| Crystal | Space group | System | Method | Result | observed |
|---|---|---|---|---|---|
| SrCuCd2F8 | Cmmm, orthorhombic | - | MACE-MPA-0 (machine-learned potential) | lowest optical phonon at the zone centre (negative if imaginary) 52.33 cm⁻¹ | - |
| HfTaSnSe6 | Cm | - | r2SCAN+D3(BJ) | shortest distance from Ta to its first shell of neighbours 2.574 Å; longest distance from Ta to its first shell of neighbours 2.613 Å | - |
| In2ZrBr2I4 | C2/m, monoclinic | - | r2SCAN | formation energy -1.13 eV/atom | - |
| GaB2As3 | P6_3mc, hexagonal | +1% biaxial strain in the (0001) plane | r2SCAN | strain normal to the (0001) plane -0.206 % | - |
| MgSnSSe | P6_3mc, hexagonal | - | r2SCAN+rVV10 | formation energy -0.89 eV/atom | - |
| IrPtSi2 | Pmc2_1, orthorhombic | - | PBEsol | bulk modulus 218 GPa | - |
| cubic Laves phase PuPt2 | - | - | HSE06 | volume 18.8 Å³/atom | volume = 18.53 Å³/atom (diffraction) |
| vanadium tetrafluoride | P2_1/c, monoclinic | spins alternating (001) planes | TPSSh | net magnetic moment 0.00 μB/atom | - |
| TcAuF6 | R-3, rhombohedral | - | r2SCAN | density 5.993 g/cm³; mean distance to the nearest neighbour 1.954 Å; lattice constant a 5.118 Å; lattice constant c 14.98 Å; mean distance from the Au site to its 6 nearest neighbours 2.370 Å | - |
| CuAuSn | I4/mmm, tetragonal | +3.6% uniaxial strain along [100], other dimensions held | r2SCAN | mean distance to the nearest neighbour 2.697 Å; shortest distance from Au to its first shell of neighbours 2.644 Å; longest distance from Au to its first shell of neighbours 2.982 Å | - |
| cubic perovskite CaNbO3 | Pm-3m, cubic | - | HSE06 | calculated band gap 0.00 eV | - |
| ordered AgGe0.5Si0.5Te2 | Fmm2, orthorhombic | - | PBEsol | volume 29.6 Å³/atom | - |